Computed values

Within LDA, Ru₂Al₃ (I4/mmm) (+2% uniaxial strain along [100]) is found to have a volume of 13 Å3/atom.
Ba₂PbF₆ (Immm) was studied in HSE06, where its volume equals 19 Å3/atom.
Within r2SCAN, BeCdZn2Se4 (Cm) is found to have a volume of 23 Å3/atom.
Within PBEsol, Zn2Hg4Se5Te (P3m1) is found to have a volume of 28 Å3/atom.
ordered Mg₀.₅Zn₀.₅Te (P-4m2) (4 + 4 superlattice) was studied in PBEsol, where its volume equals 31 Å3/atom.
In3BAl2Sb6 (Pmm2) was studied in N12, where its volume equals 29 Å3/atom.
YMnSi (P4/nmm) was studied in r2SCAN, where its volume equals 19 Å3/atom.
InMnGaF₆ (P312) (-3% biaxial strain in the (0001) plane) was studied in HSE06, where its volume equals 17 Å3/atom.
Within LDA, CaZrIr (P4/nmm) is found to have a volume of 23 Å3/atom.
In the lab, unstrained CdS (P63mc) shows a volume of 25.12 Å³/atom (diffraction). Within rSCAN, wurtzite CdS (P63mc) (+0.5% uniaxial strain along [1-100]) is found to have a volume of 25 Å3/atom.
Within PBEsol, InAl4Sb5 (Cm) is found to have a volume of 30 Å3/atom.
Within HSE06, YAu2As2 (P-3m1) is found to have a volume of 21 Å3/atom.
AlAsSiS (P3m1) was studied in SCAN+rVV10, where its volume equals 23 Å3/atom.
Within PET-OMat-S (machine-learned potential), PtCuAl (Imm2) is found to have a volume of 14 Å3/atom.
InB₃P₂As₂ (P3m1) was studied in HSE06, where its volume equals 16 Å3/atom.
Within r2SCAN, CoAuBi₃ (P2₁/m) (-1% biaxial strain in the (001) plane) is found to have a volume of 25 Å3/atom.